With HSE06 hybrid DFT, we obtain for CrTi<sub>4</sub> (I4/m, no. 87) (+3% biaxial strain parallel to (001)) a D(E) averaged from about 0.2 eV below to about 0.2 eV above E<sub>F</sub> of 0.638 states/eV per atom, a total energy per atom referenced to zero strain of 22.02 meV/atom and a mean in-plane stress σ<sub>∥</sub> (positive = tensile) of 7.187 GPa.
With PBEsol+D3, we obtain for CrB-type CaSi (-3% axial strain along [100] at fixed cross-section) a D(E) averaged from about 0.2 eV below to about 0.2 eV above E<sub>F</sub> of 0.481 states/eV per atom, an average Fermi velocity of 3.872 10⁵ m/s, a total energy per atom referenced to zero strain of 7.034 meV/atom and a uniaxial tensile stress (negative in compression) of -3.246 GPa.
With optB88-vdW, we obtain for MoVSe<sub>3</sub>Te (P3m1, no. 156) (using the TaMoSe<sub>3</sub>Te cell parameters) a D(E) averaged from about 0.2 eV below to about 0.2 eV above E<sub>F</sub> of 0.323 states/eV per atom, a spin polarisation near the Fermi level of -63.91 % and a max. atomic spin moment m<sub>s</sub> of 0.905 μB.
Calculations on CoLaBN (P4/nmm, no. 129) with BLYP yield a D(E) averaged from about 0.2 eV below to about 0.2 eV above E<sub>F</sub> of 0.271 states/eV per atom.
Calculations on FeScO<sub>3</sub> (Amm2, no. 38) (using the TiFeO<sub>3</sub> cell parameters) with PBEsol+SOC yield a D(E) averaged from about 0.2 eV below to about 0.2 eV above E<sub>F</sub> of 0.488 states/eV per atom, a max. atomic spin moment m<sub>s</sub> of 3.308 μB and a largest magnitude of the atomic orbital moment μ<sub>L</sub> of 0.067 μB. Measurements on unstrained FeScO3 (R3c) find an ordered moment of 3.71 μB (for Fe, roughly, at 5 K).
Calculations on Ru<sub>3</sub>As<sub>2</sub> (P-3m1, no. 164) with PBEsol+SOC yield a D(E) averaged from about 0.2 eV below to about 0.2 eV above E<sub>F</sub> of 0.679 states/eV per atom.
With DFT (PBEsol), we obtain for ZnPt<sub>3</sub>CaSr (R3m, no. 160) a D(E) averaged from about 0.2 eV below to about 0.2 eV above E<sub>F</sub> of 0.288 states/eV per atom, a G<sub>VRH</sub> of 49.60 GPa, a Hill-averaged Young's modulus of 130.6 GPa, a C<sub>11</sub> of 210.7 GPa, a C<sub>12</sub> of 76.80 GPa and a C<sub>13</sub> of 76.02 GPa.
Calculations on Zn<sub>4</sub>Ti<sub>2</sub>La (I4/mmm, no. 139) with DFT (PBEsol) yield a D(E) averaged from about 0.2 eV below to about 0.2 eV above E<sub>F</sub> of 0.663 states/eV per atom, a G<sub>VRH</sub> of 62.07 GPa, a Hill-averaged Young's modulus of 152.9 GPa, a C<sub>11</sub> of 173.8 GPa, a C<sub>12</sub> of 59.53 GPa and a C<sub>13</sub> of 51.36 GPa.
With r2SCAN meta-GGA, we obtain for Cu<sub>5</sub>Rh (Cmmm, no. 65) (strained +1.8% in shear between [100] and [001]) a D(E) averaged from about 0.2 eV below to about 0.2 eV above E<sub>F</sub> of 0.437 states/eV per atom, a total energy per atom referenced to zero strain of 1.072 meV/atom and a τ<sub>shear</sub> of 1.579 GPa.
Calculations on Mo<sub>5</sub>Ta<sub>2</sub>Ti (I4/mmm, no. 139) with r2SCAN meta-GGA (remark: doubtful: the average over energy may be far from the value at the Fermi level itself, and can even change the other way) yield a D(E) averaged from about 0.2 eV below to about 0.2 eV above E<sub>F</sub> of 0.764 states/eV per atom.
Calculations on Ga<sub>2</sub>NP (R3m, no. 160) (-1% strain applied along the [1-100] axis) with WC yield a D(E) averaged from about 0.2 eV below to about 0.2 eV above E<sub>F</sub> of 0.078 states/eV per atom.
With AM05, we obtain for gamma-Rh<sub>2</sub>SrAs<sub>2</sub> a D(E) averaged from about 0.2 eV below to about 0.2 eV above E<sub>F</sub> of 0.619 states/eV per atom.
With HLE17, we obtain for SnGaTi<sub>4</sub> (P-6m2, no. 187) a D(E) averaged from about 0.2 eV below to about 0.2 eV above E<sub>F</sub> of 1.035 states/eV per atom.
With rVV10, we obtain for ReSSe (C2/m, no. 12) a D(E) averaged from about 0.2 eV below to about 0.2 eV above E<sub>F</sub> of 0.794 states/eV per atom, a G<sub>VRH</sub> of 29.54 GPa, a Hill-averaged Young's modulus of 73.83 GPa and a polycrystalline Poisson's ratio ν (Hill average) of 0.250.
Calculations on Ru<sub>2</sub>ScP<sub>2</sub> (I4/mmm, no. 139) with DFT (PBEsol) yield a D(E) averaged from about 0.2 eV below to about 0.2 eV above E<sub>F</sub> of 0.391 states/eV per atom, a G<sub>VRH</sub> of 98.77 GPa, a Hill-averaged Young's modulus of 254.9 GPa, a C<sub>11</sub> of 352.5 GPa, a C<sub>12</sub> of 147.3 GPa and a C<sub>13</sub> of 120.5 GPa.
With SOGGA, we obtain for AlB2-type HfB2 (P6/mmm) (+1% uniaxial strain along [1-100]) a D(E) averaged from about 0.2 eV below to about 0.2 eV above E<sub>F</sub> of 0.096 states/eV per atom, a total energy per atom referenced to zero strain of 1.742 meV/atom and a uniaxial tensile stress (negative in compression) of 5.811 GPa.